MACE-MPA-0 (machine-learned potential) run on ScPtRhZn [I-4m2] finished: ΔEf = -0.88 eV atom⁻¹
GGA-PBEsol run on cubic IrCoCuAl intermetallic [F-43m] (remark: without LO-TO splitting) finished: ω_max(Γ) = 332 1/cm
PET-OMat-S (machine-learned potential) run on tetragonal Ga4Pb intermetallic [I4/m] finished: Voigt–Reuss–Hill shear modulus = 5.08 GPa, E_Hill = 14.67 GPa, C11 = 64.14 GPa, C12 = 42.03 GPa, C13 = 28.60 GPa, C33 = 76.55 GPa
r²SCAN run on orthorhombic GeHfO4 [C222_1] finished: calculated energy gap = 5.18 eV
GGA-PBEsol run on tetragonal LiGaS2 (lithium thiogallate) [P-4m2] finished: cell volume per atom = 19.4 Å^3/atom [experiment: LiGaS2 (Pna21): volume = 20.01 Å³/atom (diffraction)]
HSE run on tetragonal Na2MgSiSe4 [I-42m] (remark: without LO-TO splitting) finished: ω_max(Γ) = 429 1/cm
DFT-LDA run on monoclinic mercury tin zinc selenide (HgSn2ZnSe4) [C2/m] finished: lowest q = 0 optical phonon frequency ν_opt (minus sign if imaginary) = 49.54 1/cm
r2SCAN+SOC run on tetragonal Cd3Pt4Hg intermetallic [I4/mmm] finished: ΔEf = -0.28 eV atom⁻¹
evGW0@PBEsol run on BaMg2O3 [Immm] finished: calculated energy gap = 5.20 eV
GGA-PBEsol run on cubic tungsten zinc sulfide (W2ZnS4) [Fd-3m] finished: Poisson's ratio (Voigt–Reuss–Hill average) = 0.400, isotropic aggregate VP = 4.697 km/s, polycrystalline transverse sound velocity = 1.921 km/s, Debye temperature from elastic constants = 249.8 K
r²SCAN run on trigonal beryllium mercury zinc sulfide (Be3Hg2ZnS6) [P3m1], biaxial ε∥ = -1.2%, (0001) plane finished: cell parameter a = 3.647 Å, lattice parameter c = 19.14 Å, crystallographic density Dx = 5.167 g cm⁻³, average nearest-neighbor distance = 2.209 Å, shortest center-to-vertex distance in the Hg coordination polyhedron = 2.439 Å, longest Hg bond length in the first coordination shell = 2.522 Å
GGA-PBEsol run on ScLiO2 [R-3m] (remark: doubtful: the cell is unstable against strain in DFT) finished: C11 = 226.4 GPa, C12 = 63.32 GPa, C13 = 48.18 GPa, C33 = 295.1 GPa, C44 = -14.37 GPa
HSE run on hexagonal ZrCuSn intermetallic [P-6m2] finished: ΔEf = -0.42 eV atom⁻¹
PET-OMat-S (machine-learned potential) run on tetragonal Pd2RhAl intermetallic [P4/mmm] finished: ΔEf = -0.51 eV atom⁻¹
r2SCAN+D3(BJ)-ATM run on LuSc2InN [P4/mmm] finished: density of states N(E) averaged over approximately EF ± 0.2 eV = 0.446 states/eV per atom
HLE17 run on HfSe2BrCl [P1] (remark: doubtful) finished: conduction-band effective mass = 2.98 mₑ